[r2SCAN+D4] CoB (Pnma): ΔH_f = -0.32 eV per atom
[r2SCAN+D3] Re₄Si₇ (Cm): unit cell dimension a = 23.038 Å, lattice parameter b = 3.127 Å, c = 8.258 Å, interaxial angle β = 92.73 °
[r2SCAN] P₂Se₅ (P2₁/c): ΔH_f = -0.04 eV per atom
[r2SCAN] beta-FeSO₄: cohesive energy = 4.61 eV per atom
[QSGW with the vertex] Hg₃AsS₄Cl (P6₃mc), structure from r2SCAN relaxation: calculated E_g^dir = 3.27 eV
[PBEsol] Mo₂BC (Cmcm): v_L = 8.32 km/s, S-wave velocity V_S = 4.78 km/s, T_D = 727 K; vs expt.: Debye temperature = 529 K (complex orthorhombic, calorimetric, nominal composition)
[BEEF-vdW] β-ThSi₂: unit cell dimension a = 4.116 Å, c = 4.166 Å; vs expt.: a = 4.136, c = 4.126 Å (hexagonal)
[rev-vdW-DF2] chalcopyrite ZnSnAs₂: atomic volume = 25.8 A^3/atom; vs expt.: volume = 25.04 Å³/atom (diffraction)
[revPBE] rocksalt LaN: atomic volume = 19.0 A^3/atom; vs expt.: volume = 18.30 Å³/atom (diffraction)
[HSE06+D3] ceria (CeO₂): atomic volume = 12.8 A^3/atom; vs expt.: volume = 13.20 Å³/atom (diffraction)
[rVV10] half-Heusler MnIrSn: ΔH_f = -0.05 eV per atom
[optB86b-vdW] L10 MnPt: unit cell dimension a = 2.785 Å, c = 3.690 Å; vs expt.: a = 2.83 Å (β', CuAu I type (L1_0), primitive tetragonal cell)
[PBEsol] berthierite (FeSb₂S₄): v_L = 4.45 km/s, S-wave velocity V_S = 2.48 km/s, T_D = 306 K; vs expt.: Debye temperature = 247 K (orthorhombic berthierite, ceramic, calorimetric, heat capacity below 6 K)
[LDA] monoclinic Ag₂Te: unit cell dimension a = 7.729 Å, lattice parameter b = 4.350 Å, c = 8.896 Å, interaxial angle β = 122.46 °; vs expt.: a = 8.162, b = 4.467, c = 8.973 Å (monoclinic beta phase, P21/c setting, on the paper's own axes)
[RPBE] α-Fe₂O₃ (R-3c): aggregate shear modulus = 62.7 GPa, Young's modulus (isotropic average) = 166 GPa, isotropic Poisson's ratio = 0.326, elastic modulus C11 = 269 GPa, elastic modulus C12 = 131 GPa, elastic modulus C13 = 99.8 GPa; vs expt.: shear modulus = 91 GPa, Young's modulus = 275 GPa (hematite), Poisson's ratio = 0.308 (hematite, polycrystal, 298 K, ultrasonic interferometry), C11 = 355.9 GPa (single crystal, 298 K, ultrasonic)
[LDA] xenotime YPO₄ (I4₁/amd) (remark: the highest of several in any direction): LO phonon frequency at Γ = 1186 cm-1
[r2SCAN with independent particles and HSE06's gap] β-LiGaO₂, structure from r2SCAN relaxation: high-frequency dielectric constant ε_∞ = 2.96; vs expt.: electronic permittivity = 3.027 (along a, ellipsometry)
[LAK] Ba-I: v_L = 2.23 km/s, S-wave velocity V_S = 1.27 km/s, T_D = 100 K; vs expt.: longitudinal speed of sound = 2080 m/s (295 K), transverse speed of sound = 1.28 km/s, Debye temperature = 110.5 K (calorimetric, T^3 term of the low-temperature heat capacity)
[revTPSS] Tl₄Ta₂S₁₁ (P-1): atomic volume = 26.5 A^3/atom; vs expt.: volume = 25.74 Å³/atom (diffraction)
[r2SCAN] spinel HgCr₂Se₄: v_L = 4.09 km/s, S-wave velocity V_S = 2.05 km/s, T_D = 239 K; vs expt.: Debye temperature = 540 K (spinel, high temperature range)
[r2SCAN+D4] marcasite-type RuP₂ (Pnnm): unit cell dimension a = 5.104 Å, lattice parameter b = 5.888 Å, c = 2.885 Å; vs expt.: a = 5.117, b = 5.891, c = 2.871 Å (diffraction, on the paper's own axes)
[PBE+D3] URu₂Si₂ (I4/mmm): atomic volume = 16.0 A^3/atom; vs expt.: volume = 17.16 Å³/atom (diffraction)
[HSE06+D3] CrB-type ScSi (Cmcm): ΔH_f = -0.99 eV per atom
[vdW-DF3-opt2] LiLuF₄ (I4₁/a): elastic modulus C33 = 173 GPa, elastic modulus C44 = 40.6 GPa, elastic modulus C66 = 22.8 GPa